First-principles data

SnTiSrBaO$_6$ (No. 216) (under biaxial strain of -4.5% in the (001) plane) was studied in GW (G0W0@PBE), where its computed bandgap equals 5.28 eV. ordered TiGe$_{0.5}$Si$_{1.5}$ (No. 21) (under +5.4% shear between [010] and [001]) was studied in LDA (VWN), where its computed bandgap equals 0.00 eV. ZnSiN$_2$ (No. 160) (under biaxial strain of +1.6% in the (0001) plane) was studied in GW (G0W0@PBE), where its computed bandgap equals 1.75 eV. Lu$_2$MgS$_4$ thiospinel (Fd-3m symmetry before optimization) was studied in HSE06@PBE, where its computed bandgap equals 2.94 eV. A sheet of AlCl3 (+3% biaxial strain in its plane) was studied in DFT (PBEsol), where its computed bandgap equals 5.35 eV. ZrHfCN (No. 6) (+2% uniaxial deformation along [010], cell otherwise fixed) was studied in DFT (PBEsol), where its computed bandgap equals 0.00 eV. SnCSi$_{14}$ (No. 111) was studied in hybrid DFT (HSE06), where its computed bandgap equals 0.67 eV. α-GeTe (No. 160) (under biaxial strain of +1.6% in the (11$\bar{2}$0) plane) was studied in DFT (r2SCAN), where its computed bandgap equals 0.48 eV. Measurements on unstrained GeTe (R3m) find an optical gap of 0.8 eV (crystalline, approximate absorption edge, probably Burstein-shifted above the true gap). Within DFT (PBE), a 2D form of MoTe$_2$ (in-plane uniaxial ε = -1%, ⊥ shortest lattice translation) is found to have a computed bandgap of 0.00 eV. HfSnO4 (P21/m) (-0.5% biaxial strain in the (010) plane) was studied in vdW-DF-cx, where its computed bandgap equals 2.73 eV. Within GW (G0W0@PBE), NbNaO$_3$ (No. 221) is found to have a computed bandgap of 2.64 eV. In the lab, it shows an optical gap of 3.29 eV (cubic, powder, polymerised gel synthesis, UV-visible absorption). Within GW (G0W0@PBE), 2H-GaAgO$_2$ (under biaxial strain of -1.2% in the (0001) plane) is found to have a computed bandgap of 1.66 eV. In the lab, unstrained GaAgO2 (β, cristobalite type) shows a band gap of 2.18 eV. Within PBEsol0, TiSnBa$_2$O$_6$ (No. 99) is found to have a computed bandgap of 4.34 eV. Within HSE06@PBE, Sr$_2$SiCO$_6$ (No. 155) (under biaxial strain of +3% in the (0001) plane) is found to have a computed bandgap of 4.97 eV. Within DFT (PBEsol), Co$_2$CuTa (No. 123) is found to have a computed bandgap of 0.00 eV. Within PBE+D3(BJ), WSSe (No. 8) (under biaxial strain of +0.8% in the (100) plane) is found to have a computed bandgap of 0.79 eV. As measured, WSSe (P3m1) has an optical gap of 1.84 eV (film, 1 layer, photoluminescence band centre). ZrBaSi$_3$O$_9$ (No. 188) was studied in hybrid DFT (HSE06), where its computed bandgap equals 6.40 eV. Within HSE06@PBE, ordered Cd$_{0.5}$Zn$_{0.5}$Cl$_2$ (No. 10) is found to have a computed bandgap of 5.02 eV. SnGe2SiS5 (Cm) was studied in HSE06@PBE, where its computed bandgap equals 1.19 eV. SnFCl (No. 129) (constrained to the PbFCl lattice) was studied in rev-vdW-DF2, where its computed bandgap equals 2.47 eV. SnTl$_2$Cl$_6$ (No. 225) (under biaxial strain of +1.6% in the (110) plane) was studied in HSE06@PBE, where its computed bandgap equals 3.75 eV. ordered Ga$_{0.75}$Al$_{0.25}$N (No. 215) (under biaxial strain of +1% in the (001) plane) was studied in DFT (PBEsol), where its computed bandgap equals 2.19 eV. Measurements on Ga0.75Al0.25N (alloy, P63mc) find a band gap of 3.95 eV (film, 106 nm, 300 K, spectroscopic ellipsometry). Within HSE06@PBE, a 2D form of GeSb$_2$Se$_4$ is found to have a computed bandgap of 0.44 eV. A sheet of InGaS2 (-1% biaxial strain in its plane) was studied in WC, where its computed bandgap equals 1.90 eV. Within DFT-LDA, ordered Cd$_{0.5}$Zn$_{0.5}$SnO$_3$ (No. 146) (under biaxial strain of +1.5% in the (10$\bar{1}$0) plane) is found to have a computed bandgap of 1.26 eV. Within GW (G0W0@LDA), ordered Hf$_{0.5}$Zr$_{0.5}$O$_2$ (No. 115) (under biaxial strain of +1.5% in the (001) plane) is found to have a computed bandgap of 5.78 eV. Within DFT (r2SCAN), ordered Al$_2$BiAs$_{0.5}$Sb$_{0.5}$ (No. 111) is found to have a computed bandgap of 0.76 eV. Ir$_3$LaSi$_2$ (No. 191) (under biaxial strain of -3% in the (0001) plane) was studied in DFT (PBE), where its computed bandgap equals 0.00 eV. Ba3Bi2O6 (I4/mmm) was studied in DFT (PBEsol), where its computed bandgap equals 0.32 eV. Ba2AlTaO6 (Fm-3m) was studied in HSE06@PBE, where its computed bandgap equals 5.46 eV. Within DFT (PBE), YSbSe$_4$ (No. 36) (under 1.5 GPa) is found to have a computed bandgap of 0.00 eV. Ge2STe (P4/mmm) was studied in DFT (PBEsol), where its computed bandgap equals 0.00 eV.